First-principles data

wurtzite InP by GGA-PBEsol (remark: doubtful) → ε∞ (isotropic average) 11.39, isotropically averaged refractive index n(λ → ∞) 3.375; vs experimental value: InP (F-43m): refractive index = 3.1 (298 K); InP (cubic, F-43m): electronic permittivity = 9.61
L12 Pd₃Ti by GGA-PBEsol (remark: without LO-TO splitting) → highest optical phonon frequency at Γ 219 cm^-1
Mg4SnGe in P4/mmm by GGA-PBEsol → transverse elastic wave velocity in the polycrystal 3.126 km/s, θD from the mean sound velocity 359.7 K
cristobalite-type BAsO₄ by GGA-PBEsol → bulk modulus B0 52 GPa; vs experimental value: bulk modulus = 49 GPa (powder, high-pressure X-ray diffraction)